DFT results

| formula | symmetry | case | method | atomic volume [Å^3/atom] | measured |
|---|---|---|---|---|---|
| MgO2Zn | No. 141 | - | WC | 9.6 | - |
| CuNi2Zr | No. 139 | - | r2SCAN | 13.3 | - |
| CdZn3S3Se | R3m | - | HSE06 | 22.1 | - |
| Ba2Zn2Al | C2/m | - | PBEsol | 28.6 | - |
| AsPtSc | No. 216 | - | PBEsol | 18.9 | - |
| AlNiP | No. 139 | - | LDA | 12.8 | - |
| Sc2BiS | C2/m | - | HSE06 | 21.7 | - |
| La2O3Y | No. 164 | -1.2% biaxial strain parallel to (0001) | rSCAN | 15.7 | - |
| strontia (SrO) | No. 194 | - | r²SCAN+D3(BJ) | 16.7 | SrO (Fm-3m): volume = 14.99 Å³/atom (diffraction) |
| BiIn2P | No. 122 | - | PET-OMAD-S (machine-learned potential) | 30.8 | - |
| GeHf2 | No. 140 | +4.5% uniaxial deformation along [100] | r2SCAN | 19.7 | - |
| Fr2LuInI6 | Fm-3m | - | HSE06 | 50.8 | - |
| CGe2Si5 | No. 121 | - | r2SCAN | 17.7 | - |
| O6SeTe | No. 148 | - | LDA | 10.2 | - |
| CsNaK4I6 | C2/m | - | PBEsol | 43.3 | - |
| silver zinc phosphate (AgZnPO4) | No. 82 | +1.6% biaxial strain parallel to (001) | PBEsol+U | 14.1 | unstrained AgZnPO4 (P21/c): volume = 14.08 Å³/atom (296 K, diffraction) |